Li6PO5Cl in F-43m
functional: DFT (r2SCAN)
theoretical widest gap in the density of states around E_F: 6.310 eV
theoretical highest occupied to lowest unoccupied eigenvalue gap: 6.310 eV

ordered In0.5Ga0.5F3 in P-31c, no. 163
functional: DFT (LDA)
theoretical widest gap in the density of states around E_F: 4.201 eV
theoretical highest occupied to lowest unoccupied eigenvalue gap: 4.201 eV

barium scandium tantalum oxide (Ba2ScTaO6) in P4/mmm, no. 123, neutral V_Ba, cell size N_atoms = 30
functional: DFT (r2SCAN)
theoretical widest gap in the density of states around E_F: 1.593 eV
theoretical highest occupied to lowest unoccupied eigenvalue gap: 0.000 eV
lab value: undoped Ba2ScTaO6 (Fm-3m): band gap = 4.66 eV (powder, diffuse reflectance)

alpha-germanium nitride, Mn_Ge (site 2 of 2), 1 in every 12 substituted
functional: hybrid DFT (HSE06)
remark: doubtful
theoretical widest gap in the density of states around E_F: 1.620 eV

barium calcium magnesium telluride (BaCaMgTe3) in Cmcm, no. 63, neutral V_Te (6-fold site), cell size N_atoms = 36
functional: PBEsol0
theoretical widest gap in the density of states around E_F: 2.232 eV
theoretical highest occupied to lowest unoccupied eigenvalue gap: 2.232 eV

MgAg2GeTe4 in I-42m, neutral Mg-on-Ag antisite, 32-atom cell
functional: hybrid DFT (HSE06)
remark: doubtful
theoretical widest gap in the density of states around E_F: 0.660 eV

Sn3GeO8 in Pmmm, neutral O vacancy (site 4 of 4), 24-atom cell
functional: hybrid DFT (HSE06)
theoretical widest gap in the density of states around E_F: 1.453 eV
theoretical highest occupied to lowest unoccupied eigenvalue gap: 1.453 eV

MgSnPAs in I212121, no. 24
functional: HISS
theoretical widest gap in the density of states around E_F: 2.156 eV
theoretical highest occupied to lowest unoccupied eigenvalue gap: 2.156 eV

rhombohedral ScCuO2
functional: HISS
theoretical widest gap in the density of states around E_F: 4.281 eV
theoretical highest occupied to lowest unoccupied eigenvalue gap: 4.281 eV
lab value: optical gap = 3.88 eV (3-layer polytype, powder, UV-vis absorption spectra)

Hg6Zn3TeS5Se3 in P1, middle pair
functional: PBEsol0
theoretical widest gap in the density of states around E_F: 1.097 eV
theoretical highest occupied to lowest unoccupied eigenvalue gap: 1.097 eV

HgO in P3221
functional: LDA (VWN)
theoretical widest gap in the density of states around E_F: 1.272 eV
theoretical highest occupied to lowest unoccupied eigenvalue gap: 1.272 eV
lab value: HgO (Pnma): band gap = 2.19 eV (powder, photoconductivity)

lithium lanthanum iron oxide (LiLa2FeO6) in R-3, no. 148, Ti_Fe, 1 in every 4 substituted
functional: EV93
remark: not the ground state
theoretical widest gap in the density of states around E_F: 0.822 eV
theoretical highest occupied to lowest unoccupied eigenvalue gap: 0.000 eV

potassium tetrafluoroargentate(III) in I4/mcm, no. 140
functional: DD-RSH-CAM
theoretical widest gap in the density of states around E_F: 8.258 eV
theoretical highest occupied to lowest unoccupied eigenvalue gap: 8.258 eV

zinc-blende AlAs in F-43m, neutral O interstitial, 32-atom cell
functional: DFT-PBEsol
theoretical widest gap in the density of states around E_F: 1.223 eV
theoretical highest occupied to lowest unoccupied eigenvalue gap: 1.223 eV
lab value: undoped AlAs (cubic, F-43m): band gap = 2.16 eV (indirect)

Mg6La3Zn3AsP8 in P321, no. 150, far configuration
functional: optB88-vdW
theoretical widest gap in the density of states around E_F: 0.672 eV
theoretical highest occupied to lowest unoccupied eigenvalue gap: 0.672 eV

sodium strontium arsenide (NaSrAs) in F-43m, no. 216, neutral V_Sr, cell size N_atoms = 24
functional: DFT-PBEsol
theoretical widest gap in the density of states around E_F: 1.114 eV
theoretical highest occupied to lowest unoccupied eigenvalue gap: 0.000 eV

lithium thiophosphate in Pmn21, no. 31, neutral P_S (site 1 of 3), cell size N_atoms = 32
functional: hybrid DFT (HSE06)
remark: doubtful
theoretical widest gap in the density of states around E_F: 1.633 eV

beta-tellurium monoiodide, neutral V_Te (5-fold site), cell size N_atoms = 24
functional: rVV10
theoretical widest gap in the density of states around E_F: 0.238 eV
lab value: undoped TeI (β, C2/m): band gap = 0.78 eV (single crystal, thermal gap from conductivity, electrical conductivity vs temperature)

ordered Sr0.75Ca0.25S in Cmmm, no. 65
functional: M06-SX
theoretical widest gap in the density of states around E_F: 3.569 eV
theoretical highest occupied to lowest unoccupied eigenvalue gap: 3.569 eV

Y2ZrO5 in C2/c, neutral Y vacancy, 32-atom cell
functional: HSEsol
theoretical widest gap in the density of states around E_F: 3.075 eV
theoretical highest occupied to lowest unoccupied eigenvalue gap: 1.755 eV
net spin magnetisation per cell: 3 μ_B
maximum local spin moment: 0.853 μ_B

double perovskite Ba2MgUO6, neutral H_i, cell size N_atoms = 40
functional: DD-RSH-CAM
remark: doubtful
theoretical widest gap in the density of states around E_F: 4.201 eV

barium copper chromium telluride (BaCuCrTe3) in P21/m, no. 11
functional: CAM-B3LYP
theoretical widest gap in the density of states around E_F: 2.796 eV
theoretical highest occupied to lowest unoccupied eigenvalue gap: 2.796 eV
maximum local spin moment: 3.405 μ_B

Tl2InTiCl6 in R-3, S substituting for Cl, 1 in 18
functional: hybrid DFT (HSE06)
remark: doubtful
theoretical widest gap in the density of states around E_F: 2.218 eV

In2Al3PAs4 in R3m, no. 160, neutral V_Al (next to 3 As and 1 P), cell size N_atoms = 40
functional: DD-r2SCANH
remark: doubtful: the moment doesn't fit the electron count, so bands are partly filled on this k-mesh
theoretical widest gap in the density of states around E_F: 0.615 eV
theoretical highest occupied to lowest unoccupied eigenvalue gap: 0.000 eV
net spin magnetisation per cell: 2 μ_B
maximum local spin moment: 0.437 μ_B

indium gallium aluminum phosphide (In3Ga3Al2P8) in Pm, no. 6
functional: hybrid DFT (HSE06)
theoretical widest gap in the density of states around E_F: 1.889 eV
theoretical highest occupied to lowest unoccupied eigenvalue gap: 1.889 eV

MgCdSe2 in P-4m2, Sb substituting for Se, 1 in 16
functional: PBEsol+D3(BJ)
theoretical widest gap in the density of states around E_F: 0.621 eV
theoretical highest occupied to lowest unoccupied eigenvalue gap: 0.020 eV

ordered AlAs0.5Sb0.5 in Pmm2, no. 25, Sn_Sb (site 1 of 2), 1 in every 12 substituted
functional: hybrid DFT (HSE06)
theoretical widest gap in the density of states around E_F: 0.776 eV
theoretical highest occupied to lowest unoccupied eigenvalue gap: 0.000 eV

chalcopyrite MgSiP2 in I-42d, Nb substituting for Mg, 1 in 10
functional: r2SCANh
remark: doubtful: the moment doesn't fit the electron count, so bands are partly filled on this k-mesh
theoretical widest gap in the density of states around E_F: 0.828 eV
theoretical highest occupied to lowest unoccupied eigenvalue gap: 0.000 eV
net spin magnetisation per cell: 1.25 μ_B
maximum local spin moment: 0.752 μ_B
lab value: undoped MgSiP2 (chalcopyrite, I-42d): band gap = 2.03 eV

copper(II) tantalate in Immm, no. 71, Sn_Ta, 1 in every 8 substituted
functional: DFT-PBEsol
remark: doubtful: the moment doesn't fit the electron count, so bands are partly filled on this k-mesh
theoretical widest gap in the density of states around E_F: 1.156 eV
theoretical highest occupied to lowest unoccupied eigenvalue gap: 0.000 eV
lab value: undoped CuTa2O6 (phase not stated): band gap = 2.4 eV

Ga4N3P in I-42m, no. 121, neutral P_N (site 2 of 2), cell size N_atoms = 32
functional: hybrid DFT (HSE06)
theoretical widest gap in the density of states around E_F: 0.543 eV
theoretical highest occupied to lowest unoccupied eigenvalue gap: 0.543 eV

Ba3SrTa2O9 in P63/m, F substituting for O (5-fold site), 1 in 18
functional: WC
theoretical widest gap in the density of states around E_F: 3.612 eV
theoretical highest occupied to lowest unoccupied eigenvalue gap: 0.000 eV

zinc telluride in P6422, no. 181, Hg_Zn, 8.33% Hg doping
functional: hybrid DFT (HSE06)
theoretical widest gap in the density of states around E_F: 1.043 eV
theoretical highest occupied to lowest unoccupied eigenvalue gap: 1.043 eV
lab value: undoped ZnTe (cubic, F-43m): band gap = 2.25 eV (300 K)